Simulation summary

- Pt₇Sb in Fm3̄m, cubic: LDA (VWN) D(E) averaged from about 0.2 eV below to about 0.2 eV above EF 1.127 states/eV per atom
- delafossite silver indium oxide, -3% (112̄0) biaxial strain: PET-OMAD-S+D3(BJ) (machine-learned potential) average volume per atom 14 A^3/atom [experimental value: unstrained AgInO2 (R-3m): volume = 14.63 Å³/atom (diffraction)]
- Au₈SiGe₃S₁₂ in P1, triclinic: GGA-PBEsol average volume per atom 23 A^3/atom
- Ga₃PAs₂ in Immm, orthorhombic: MACE-MPA-0 (machine-learned potential) average volume per atom 18 A^3/atom
- CsNa₂Cl₃ in P3̄m1, trigonal: GGA-PBEsol average volume per atom 27 A^3/atom
- TiCu4 in I4/m, +4.5% biaxial strain in the (001) plane, other dimensions held: r²SCAN (remark: doubtful) elastic strain energy 42.75 meV atom⁻¹
- RbLi₂BrCl₂ in Immm, orthorhombic, ε = +1.6% along [010], all other strain components zero: LDA me* 0.38 m0
- Rh₄Zn₃Sb in I4/mmm, tetragonal: GGA-PBEsol D(E) averaged from about 0.2 eV below to about 0.2 eV above EF 0.215 states/eV per atom, G_Hill 85.09 GPa, Hill Young's modulus EH 223.5 GPa, second-order elastic constant C11 329.6 GPa, second-order elastic constant C12 116.2 GPa, second-order elastic constant C13 152.3 GPa
- In2AlGa3Se6 in P1, P1 order: GW (G0W0@PBEsol) calculated band gap 1.6 eV
- AgCuAl in Imma: GGA-PBEsol D(E) averaged from about 0.2 eV below to about 0.2 eV above EF 0.216 states/eV per atom
- SrMnCl4 in P2/m: LDA largest single-site spin moment (m_max) 4.446 μB
- strontium yttrium tantalate in P2₁/c, monoclinic: DSH calculated band gap 6.6 eV [experimental value: band gap = 4.7 eV (powder, diffuse reflectance)]
- InHBr₂ in I4/mcm, tetragonal: r²SCAN bulk elastic modulus 16 GPa
- Ti2CoPd3Ge3 in Amm2: HSE06 (remark: doubtful) formation energy per atom -0.6 eV atom⁻¹
- Cs₂MoBr₅I in I4mm, tetragonal, in the Rb₂MoBr₅I lattice: GGA-PBEsol net spin moment 0.2 Bohr magnetons per atom
- Y₃CoAl₃Si₂ in P6̄2m, hexagonal: HSE06 D(E) averaged from about 0.2 eV below to about 0.2 eV above EF 0.187 states/eV per atom, G_Hill 81.03 GPa, Hill Young's modulus EH 192.0 GPa, second-order elastic constant C11 184.9 GPa, second-order elastic constant C12 45.29 GPa, second-order elastic constant C13 65.31 GPa